crystal  space group  case  theory  remark  result  experimental value
SrScAs  P4/nmm, tetragonal  (1 0 1) face, slab thickness = 11.6 Å  PBEsol  -  surface energy 0.79 J/m²  -
Sr2ZnTeO6  C2/m  N substituting for O (5-fold site), 1 in 24  r2SCAN+D3(BJ)-ATM  -  substitution energy 5.09 eV  -
GaAl2PSb2  P1  Ge substituting for Sb (site 2 of 4), 1 in 8  mBJ  -  calculated widest gap near the Fermi level 0.660 eV; calculated gap between filled and empty levels 0.000 eV  -
Au2Zn3  Fdd2, orthorhombic  -  r²SCAN  -  density of states within about 0.2 eV of the Fermi level 0.241 states/eV per atom  -
Ba3SrSn2O8  Cm, monoclinic  -  PBE0  -  calculated band gap 5.14 eV  -
TiPt8  I4/mmm, tetragonal  -  PBEsol  -  volume 14.9 Å³ per atom  volume 14.96 Å³/atom (diffraction)
niobium diselenide (NbSe2)  P63/mmc, hexagonal  Ge_Se (site 2 of 2), 1-in-32 replacement  optB88-vdW  doubtful: it includes the strain energy of another functional's geometry  substitution energy 2.53 eV  -
Sc3MgO  Pm-3m, cubic  -  HSE06  -  bulk modulus 91 GPa  -
AgCr4AlS8  F-43m  neutral Ag interstitial, 28-atom cell, from the pure elements  SCAN+rVV10  not the ground state; doubtful: it includes the strain energy of another functional's geometry  formation energy 2.55 eV  -
MgAg2TiSe4  I-4, tetragonal  -  MACE-MPA-0 (machine-learned potential)  -  bulk modulus 39 GPa  -
stannite Cu2HgSiTe4  -  Mn_Si, 1-in-4 replacement  r²SCAN  -  substitution energy -0.43 eV  -
gadolinium monosilicide (GdSi)  -  (010) slab, with a thickness of about 8 Å  HISS  -  density of states within about 0.2 eV of the Fermi level 0.259 states/eV per atom; spin polarisation near the Fermi level 68.33 %; largest spin moment on one atom 7.317 μB  -
MnNi3  P63/mmc  (0001) surface, 6.1 Å film  AM05  doubtful: it includes the strain energy of another functional's geometry  surface energy 2.67 J/m²  -
Sr3Pd2Ge4  -  (110) slab, roughly 8 angstroms thick, using the ordered phase's crystallographic axes, outermost palladium atoms replaced by platinum  PBEsol  -  mean distance to the nearest neighbour 2.623 Å; height between the outermost atoms 6.334 Å; distance from a replaced site to the nearest atom of the rest of the film 2.393 Å  -
Ba4PtPd2  I-42d, tetragonal  Al_Pt, 1-in-4 replacement  HSE06  -  substitution energy 2.12 eV  -
ZrTiZn4Al10  P-1, triclinic  -  BEEF-vdW  -  density of states within about 0.4 eV of the Fermi level 0.337 states/eV per atom  -
Zr2Sn  P63/mmc, hexagonal  -  PBEsol  -  calculated band gap 0.00 eV  -
Mn2TiCrTe6  R3, rhombohedral  Bi_Mn (next to 6 Te and 1 Ti), 1-in-8 replacement  LDA  -  density of states within about 0.4 eV of the Fermi level 0.760 states/eV per atom; spin polarisation near the Fermi level 2.36 %; net spin moment of the cell 6.43 μB; largest spin moment on one atom 3.167 μB  -
Y5Ru4Ga  P4/mmm, tetragonal  -  WC  doubtful: it includes the strain energy of another functional's geometry  formation energy -0.37 eV per atom  -
Cs3IrF6  C2/m, monoclinic  (0 1 0) face, slab thickness = 12.8 Å  HSE06  -  surface energy 0.24 J/m²  -
In5GaNP4As  R3  -  r2SCAN+D3(BJ)-ATM  -  volume 23.0 Å³ per atom  -
ZrSe5  Cmcm, orthorhombic  -  vdW-DF2  -  lowest optical phonon at the zone centre (negative if imaginary) 19.48 cm⁻¹  -
Y3PtIn5  P-62m, hexagonal  (10-10) face, slab thickness = 12.8 Å  HSEsol  -  calculated band gap 0.00 eV  -
cooperite (platinum monosulfide)  -  Zr_Pt, 1-in-16 replacement  PBEsol  -  substitution energy -1.08 eV  -